Calculations on Li₃SbO₄ (P-43n) with HSE06 yield a calculated smallest direct gap of 4.176 eV.

With PBEsol, we obtain for CoNi₅ (Cmmm) (same cell size and shape as CoPd₅) a net moment of 0.9 μB per atom.

Calculations on Li₃MoO₃Cl₃ (R3) with PBEsol yield a calculated band gap of 2.6 eV.

Calculations on chloranil (C₆Cl₄O₂) with rVV10 yield a hole mass (harmonic mean over directions) of 2.213 m_e.

With PBEsol, we obtain for PtCu₅ (P2/m) a density of 11.75 g/cm³, a mean distance to the nearest neighbour of 2.509 Å, a lattice constant a of 4.358 Å, a lattice constant b of 2.671 Å, a lattice constant c of 6.231 Å and a β of the conventional cell of 92.50 °.

With PBEsol, we obtain for PdAg₂Se (Cmcm) a volume of 18 Å³ per atom.

With r²SCAN, we obtain for Y₃CoGaS₇ (P6₃) (FM) an energy of formation of -1.8 eV per atom.

Calculations on D019 WCo₃ ((0001) in-plane biaxial strain of +2.4%) with r²SCAN (remark: doubtful) yield a volume of 12 Å³ per atom. Measurements on unstrained WCo3 (P63/mmc) find a volume of 11.69 Å³/atom (diffraction).

Calculations on Ca₂BiPO₆ (Cmc2₁) with PBEsol yield a calculated smallest direct gap of 3.563 eV.

With r²SCAN, we obtain for BeHg₃S₂Se₂ (R3m) an elastic constant C44 of 14.39 GPa, a Poisson's ratio (Hill average) of 0.374, a longitudinal speed of sound in a polycrystal of 3.353 km/s, a transverse speed of sound in a polycrystal of 1.506 km/s and an elastic Debye temperature of 173.9 K.

Calculations on Sr2AgBi (P4/mmm) (started as P4/mmm (form 2)) with AM05 yield a density of states within about 0.2 eV of the Fermi level of 0.342 states/eV per atom and a mean Fermi velocity of 5.213 10⁵ m/s.

With vdW-DF2, we obtain for AuSnCo₆In₄ (P3m1) (remark: doubtful: it includes the strain energy of another functional's geometry) an energy of formation of 0.3 eV per atom.

With PET-MAD-S 1.6 (machine-learned potential), we obtain for KSnSb (P6₃mc) an energy of formation of -0.5 eV per atom.

Calculations on ScTa₂In₃ (Cmmm) with MS2 (remark: doubtful: it includes the strain energy of another functional's geometry) yield an energy of formation of 0.0 eV per atom.

With TPSS, we obtain for Pb₂MgSn₂Te₅ (R-3m) a mean electron mass of 0.19 electron masses.

With PBEsol, we obtain for Mg₂Fe₃Ga (R-3m) a lattice constant a of 4.906 Å, a lattice constant c of 12.09 Å, a density of 5.649 g/cm³ and a mean distance to the nearest neighbour of 2.591 Å.

Calculations on Cd2HgS2Te (Cm) with PET-MAD-S 1.6 (machine-learned potential) yield an energy of formation of -0.5 eV per atom.

With HSE06, we obtain for Hf₄Co₃Au (Pm) a density of states within about 0.2 eV of the Fermi level of 0.553 states/eV per atom.

Calculations on BaLa₂Nb₂O₉ (I4/mmm) with TASK yield a calculated band gap of 2.3 eV.

With LDA (VWN), we obtain for MnPt₂Ni₅ (Cmmm) (same cell size and shape as MnFe₂Ni₅) a net moment of 0.6 μB per atom.

Calculations on Sr3MgZr4O12 (P-42m) with SevenNet-l3i5 (machine-learned potential) (remark: without LO-TO splitting) yield a top optical phonon of 800 cm⁻¹.

With SevenNet-l3i5 (machine-learned potential), we obtain for BaSrRhH5 (Imm2) (+2.4% uniaxial strain along [100]) an energy relative to the unstrained cell of 1.115 meV/atom and a uniaxial stress, positive in tension of 0.961 GPa.

With HSE06, we obtain for Sr₂CaRuO₆ (I4/m) ((001) in-plane biaxial strain of -0.8%) a net moment of 0.2 μB per atom.

Calculations on TiAu₃ (Pmmn) with WC yield a density of states within about 0.2 eV of the Fermi level of 0.663 states/eV per atom.